Calculated properties

- Ni5PdCo3Fe3 (Pmm2, orthorhombic), at 16 GPa: PBEsol distance from Co to its farthest first-shell neighbor 2.518 angstrom, volume strain εV -5.996 %
- Pd3TaSi5 (Imm2, orthorhombic): HSE06 theoretical Eg 0.0 eV
- Ni3Sb2 (Ibam, orthorhombic), +2% biaxial strain in the (001) plane: PBEsol+DMFT largest paramagnetic-state d-shell local moment at long times 0.044 μB, largest unscreened (instantaneous) d-shell local moment 0.979 μB, effective mass enhancement 1.295
- pre-perovskite TiPbO3 (I4/m, tetragonal): r2SCAN electron effective mass 1.10 m_0
- PdFe2Ti3 (P4/mmm, tetragonal): OFR2 ΔHf -0.4 eV atom⁻¹
- FeHf3 (P4/mmm, tetragonal): MACE-MPA-0 (machine-learned potential) arithmetic mean of the Voigt and Reuss shear moduli 41.01 GPa, Young's modulus (Voigt–Reuss–Hill average) 109.2 GPa, relative energy vs. the Cmcm polymorph 45.46 meV/atom, ν_VRH 0.331, vL (polycrystal) 3.516 km/s, polycrystalline shear wave velocity 1.767 km/s
- Tl2BaSe2O8 (R-3m, rhombohedral), +5.4% shear strain between [0001] and [11-20]: HSE06 (remark: doubtful) directionally averaged hole effective mass (harmonic mean) 2.346 m_0
- Cu2Ag5 (I4/mmm, tetragonal): MACE-MPA-0 (machine-learned potential) elastic stiffness coefficient c44 47.11 GPa, ν_VRH 0.357, vL (polycrystal) 3.643 km/s, polycrystalline shear wave velocity 1.719 km/s, Debye temperature from elastic constants 227.0 K
- Al2GaP3 (P3m1, trigonal): r2SCAN arithmetic mean of the Voigt and Reuss shear moduli 53.99 GPa, Young's modulus (Voigt–Reuss–Hill average) 135.0 GPa, elastic stiffness coefficient c11 172.0 GPa, elastic stiffness coefficient c12 54.75 GPa, elastic stiffness coefficient c13 43.95 GPa
- IrCuMo4WTa (Pmm2, orthorhombic), +3% biaxial strain in the (010) plane: r2SCAN (remark: doubtful: the average over energy may be far from the value at the Fermi level itself, and can even change the other way) density of states within about 0.2 eV of the Fermi energy 1.073 states/eV per atom
- P13C2 (R-3m, rhombohedral): LAK density of states within about 0.4 eV of the Fermi energy 0.485 states/eV per atom
- In3Co3Pd2 (P-62m, hexagonal), on the lattice of Pd2Au3In3: PBEsol net spin moment 0.7 μB/atom
- AlNi2Mg (Fm-3m, cubic): r2SCAN V/N 13 Å3/atom
- BaCo2Ga2 (I4/mmm): PBEsol V/N 19 Å3/atom
- YTiPt6 (P4/mmm), +1.12% shear strain between [110] and [001]: HSE03 theoretical Eg 0.0 eV
- In3BN2As2 (Cm, monoclinic): SevenNet-l3i5 (machine-learned potential) ΔHf 0.0 eV atom⁻¹
- Al2Si2O7 (P2_1/m, monoclinic): mBJ directionally averaged hole effective mass (harmonic mean) 2.422 m_0
- NbB4 (Immm): HISS density of states within about 0.2 eV of the Fermi energy 0.238 states/eV per atom, arithmetic mean of the Voigt and Reuss shear moduli 222.2 GPa, Young's modulus (Voigt–Reuss–Hill average) 522.3 GPa, ν_VRH 0.175, vL (polycrystal) 10.56 km/s, polycrystalline shear wave velocity 6.625 km/s
- AsOF (Cc, monoclinic): r²SCAN+D3(BJ) (remark: doubtful) directionally averaged hole effective mass (harmonic mean) 1.794 m_0
- ilmenite SnCdO3, -1% uniaxial strain along [11-20]: HSE06 a 5.468 angstrom, cell parameter along the c axis 15.12 angstrom, calculated density 7.157 g/cm^3, mean nearest-neighbour distance 2.077 angstrom, minimum first-shell distance around Cd 2.218 angstrom, distance from Cd to its farthest first-shell neighbor 2.502 angstrom; vs lab value: unstrained SnCdO3 (ilmenite, R-3): a = 5.454, c = 14.968 Å; unstrained SnCdO3 (perovskite type, Pnma): density 7.615 g/cm³ (X-ray cell volume)
- PtRh6Co (P4/mmm, tetragonal): HSE06 (remark: doubtful: it includes the strain energy of another functional's geometry) ΔHf -0.1 eV atom⁻¹
- Ca3SiO (Imma, orthorhombic), +2% uniaxial strain along [100]: HSEsol theoretical Eg 0.5 eV; vs lab value: unstrained Ca3SiO (Imma): band gap 0.87 eV (powder, diffuse reflectance)
- BeO (P42/mnm), -3% uniaxial strain along [100], other dimensions held: r2SCAN theoretical min. direct gap 8.327 eV; vs lab value: unstrained BeO (wurtzite, P63mc): band gap 10.6 eV
- Ga3Na4Ge (Pmm2, orthorhombic): vdW-DF2 density of states within about 0.2 eV of the Fermi energy 0.421 states/eV per atom
- Fe7Sn (I4/mmm), -2% uniaxial strain along [001]: PBEsol average transverse strain 0.820 %
- Ir3Fe (Pm-3m, cubic): r2SCAN V/N 14 Å3/atom
- CdSnPbSe3 (P2_1/m, monoclinic): SevenNet-0 (machine-learned potential) lowest optical phonon frequency at Γ (imaginary shown as negative) 15.83 cm⁻¹
- GeF4 (I-43m, cubic), at 2 GPa: LDA theoretical min. direct gap 4.961 eV
- C10H8Br2Cl2As2Pt (P-1, triclinic): rev-vdW-DF2 (remark: doubtful) directionally averaged hole effective mass (harmonic mean) 1.636 m_0
- Al3RhZn2 (R-3m, rhombohedral), at 10 GPa: BLYP density of states within about 0.2 eV of the Fermi energy 0.308 states/eV per atom
- Pt6GeSi2 (Cmcm): PET-OMAD-S (machine-learned potential) compression modulus 209 GPa
- Nb3Sb (Pm-3n, cubic): PET-OMat-S (machine-learned potential) V/N 19 Å3/atom; vs lab value: volume 18.19 Å³/atom (diffraction)